Q: What does r2SCAN meta-GGA give for Mg5Ag8 in I4/m?
A: The volume is 18.0 Å³/atom.

Q: What does GGA-PBE give for LaOs3B2 in P6/mmm?
A: The volume is 14.0 Å³/atom.

Task: estimate the r2SCAN meta-GGA result for Sr2FeTaO6 in P2_1/c.
Answer: volume 12.5 Å³/atom
When it is measured, the volume is 12.57 Å³/atom (diffraction).

Q: What does r2SCAN meta-GGA give for NaMn4As3 in P4/mmm?
A: The volume is 20.7 Å³/atom.

Q: What does r²SCAN+rVV10 give for Ag2SnTe2 in P-3m1?
A: The volume is 27.1 Å³/atom.

Task: estimate the GGA-PBE result for Cs3AuTe in R-3.
Answer: volume 64.7 Å³/atom

Q: What does r2SCAN meta-GGA give for RbBrCl2 in P6_222?
A: The volume is 34.9 Å³/atom.

Task: estimate the r²SCAN+rVV10 result for ThGe in Fm-3m.
Answer: volume 28.0 Å³/atom
When it is measured, the volume is 27.63 Å³/atom (diffraction).